First-principles data

At the DFT-r2SCAN level, hexagonal close-packed Os (-1.6% (0001) biaxial strain) shows a density of states within about 0.2 eV of the Fermi level of 0.555 states/eV per atom, a mean Fermi velocity of 8.506 10⁵ m/s, an energy relative to the unstrained cell of 22.11 meV/atom and a mean in-plane stress, positive in tension of -16.54 GPa.
At the DFT-PBE level, Na2PbO2 [I4/mmm] (on the lattice of Na2HgO2) shows a density of states within about 0.2 eV of the Fermi level of 0.292 states/eV per atom.
According to DFT-PBEsol, AlB2-type NbB2 (-1% axial strain in the [11-20] direction) has a density of states within about 0.2 eV of the Fermi level of 0.342 states/eV per atom, a mean Fermi velocity of 8.232 10⁵ m/s, a Drude plasma energy (mean over directions) of 8.584 eV, a resistivity times mean free path, ρλ (mean over directions) of 6.002 10⁻¹⁶ Ω m², an energy relative to the unstrained cell of 1.527 meV/atom and a uniaxial stress, positive in tension of -5.437 GPa.
At the DFT-PBEsol level, SnPdMgLi [F-43m, No. 216] shows a density of states within about 0.2 eV of the Fermi level of 0.267 states/eV per atom, a mean Fermi velocity of 9.805 10⁵ m/s, a shear modulus (Hill average) of 41.68 GPa, a Young's modulus (Hill average) of 107.2 GPa, an elastic constant C11 of 109.0 GPa and an elastic constant C12 of 70.91 GPa.
According to DFT-PBEsol, PdAgSn2 [P-3m1] has a density of states within about 0.2 eV of the Fermi level of 0.353 states/eV per atom, a mean Fermi velocity of 9.905 10⁵ m/s, a shear modulus (Hill average) of 23.66 GPa, a Young's modulus (Hill average) of 65.43 GPa, an elastic constant C11 of 111.7 GPa and an elastic constant C12 of 92.56 GPa.
At the DFT-PBEsol level, α-Sn [Fd-3m, No. 227] shows a density of states within about 0.2 eV of the Fermi level of 0.071 states/eV per atom, a shear modulus (Hill average) of 21.61 GPa, a Young's modulus (Hill average) of 55.32 GPa, an elastic constant C11 of 62.14 GPa, an elastic constant C12 of 31.79 GPa and an elastic constant C44 of 27.39 GPa. Experimentally, it has a C11 of 69.1 GPa (α (diamond cubic)), a C12 of 29.3 GPa (inelastic neutron scattering) and a C44 of 32 GPa (inelastic neutron scattering data). Experimentally, Sn (tetragonal, I41/amd) has a shear modulus of 20.4 GPa (polycrystal). Experimentally, Sn (β, I41/amd) has a Young's modulus of 50 GPa.
According to DFT-PBE, Ga-I (-1% axial strain in the [100] direction) has a density of states within about 0.2 eV of the Fermi level of 0.203 states/eV per atom, a mean Fermi velocity of 7.946 10⁵ m/s and a uniaxial stress, positive in tension of -0.446 GPa.
According to DFT-PBEsol, Zr2VCN2 [I4mm, No. 107] (at the lattice parameters of HfZr2CN2) has a density of states within about 0.2 eV of the Fermi level of 0.640 states/eV per atom, a spin polarisation near the Fermi level of 46.91 % and a largest spin moment on one atom of 1.114 μB.
According to rVV10, WTa2N3 [P-6, No. 174] (at the lattice parameters of Ta2NbN3) has a density of states within about 0.2 eV of the Fermi level of 0.408 states/eV per atom.
According to DFT-r2SCAN, rock-salt TiC [Fm-3m] has a density of states within about 0.2 eV of the Fermi level of 0.129 states/eV per atom, a Drude plasma energy (mean over directions) of 3.819 eV and a resistivity times mean free path, ρλ (mean over directions) of 23.34 10⁻¹⁶ Ω m².
At the PW91 level, Hf2Ge [I4/mcm, No. 140] (under 3 GPa pressure) shows a density of states within about 0.2 eV of the Fermi level of 0.386 states/eV per atom.
According to DFT-PBE, MoHfSi4 [P4/mmm, No. 123] has a density of states within about 0.2 eV of the Fermi level of 0.281 states/eV per atom.